Simulation summary

Formula  Space group  System  expt.  Functional  Site-resolved spin magnetic moment of Ni [Bohr magnetons]
ilmenite NiTiO3  -  -  ordered moment 2.25 μB (powder, for Ni, neutron diffraction)  r2SCAN+rVV10  1.62
Ni3TeO6  R3  on the r2SCAN+U structure  ordered moment 1.93 μB (for Ni, 1.5 K, neutron powder diffraction)  PBEsol with its own U and V  1.70
Heusler Ni2ZrAl  -  -  -  DFT-HSE06  0.39
kagome-staircase Ni3V2O8  -  -  ordered moment 2.28 μB (single crystal, for Ni, 0.1 K, single-crystal neutron diffraction)  BLYP  1.50